LuNbO2Se2 (#115); LDA; unit-cell parameter a: 3.515 angstrom; cell length c: 8.920 angstrom; theoretical density: 6.897 g/cm³; average nearest-neighbour interatomic distance: 2.243 angstrom; minimum first-shell coordination distance d_min of Se: 2.423 angstrom; maximum first-shell Se–neighbour separation r_max: 2.423 angstrom
MnSnSe3 (R3); MACE-MPA-0 (machine-learned potential); formation enthalpy: -0.39 eV per atom
ordered In0.5Al0.5Sb (#156), on the lattice of InGaSb2; revPBE (remark: without LO-TO splitting); highest-frequency Γ mode without LO–TO splitting: 292 cm-1
Al2NP (#156); SevenNet-0 (machine-learned potential); formation enthalpy: -0.73 eV per atom
tantalum niobium carbide (Ta2NbC3) (#143); SevenNet-l3i5 (machine-learned potential); incompressibility: 248 GPa
Tl2Ni2Si2O7 (Ama2); r2SCAN; total magnetic moment per atom: 0.31 μB/atom
ordered Hf0.25Zr0.75O2 (#111), -3% biaxial strain in the (110) plane; PBEsol (remark: doubtful); conduction-band effective mass: 1.27 m_0
copper manganese oxide (CuMnO2) (#2), +4.5% biaxial strain in the (001) plane, other dimensions held; PBEsol; largest local spin magnetic moment μ_spin: 3.569 μB; strain-induced change in total energy: 29.54 meV atom⁻¹; average in-plane stress (σ_xx + σ_yy)/2 (tensile > 0): 8.978 GPa; vs expt.: unstrained CuMnO2 (triclinic low-temperature crednerite (C-1 setting), P-1): ordered moment = 3.03 μB (for Mn, 4 K, neutron powder diffraction)